DFT results

α-sodium molybdate by PBE0 -> volume 14 Å³/atom [lab value: volume = 13.50 Å³/atom (298 K, diffraction)]
Fe2Ge3 (P-4c2, No. 116) by r²SCANh -> volume 14 Å³/atom
SmNbO4 (C2/c) by DFT-r2SCAN -> volume 13 Å³/atom
gadolinium orthoferrite (GdFeO3) by r²SCAN+rVV10 -> volume 11 Å³/atom [lab value: volume = 11.50 Å³/atom (diffraction)]